First-principles data

## CsKNaSb (P-3m1), -4.5% uniaxial strain along [11-20], other dimensions held
hybrid DFT (HSE06) results
remark: without LO-TO splitting
highest zone-center phonon frequency: 169 cm-1

## PdKRbC2 (P3m1)
DFT (PBEsol) results
remark: without LO-TO splitting
highest zone-center phonon frequency: 1825 cm-1
experimental value: PdKRbC2 (alloy, P-3m1): highest zone-centre phonon 1842 cm⁻¹ (Raman)

## Ge3Si7 (Imm2)
GFN1-xTB (tight binding) results
remark: without LO-TO splitting
highest zone-center phonon frequency: 440 cm-1
experimental value: Ge3Si7 (alloy, Fd-3m): highest zone-centre phonon 499 cm⁻¹ (film, Raman)

## MoGeSi (C2/c)
PET-OMat-S (machine-learned potential) results
remark: without LO-TO splitting
highest zone-center phonon frequency: 383 cm-1

## SnBeGe2P4 (I-4)
DFT (r2SCAN) results
remark: without LO-TO splitting
highest zone-center phonon frequency: 522 cm-1

## V3PtN (Pm-3m)
DFT (PBEsol) results
remark: without LO-TO splitting
highest zone-center phonon frequency: 727 cm-1

## NaO2Cl (C2/c), -0.5% [001] uniaxial strain
r2SCAN+D3(BJ) results
remark: without LO-TO splitting
highest zone-center phonon frequency: 845 cm-1

## AlLuY2O6 (R-3), (10-10) plane strained biaxially by +1%
DFT (PBEsol) results
remark: without LO-TO splitting
highest zone-center phonon frequency: 666 cm-1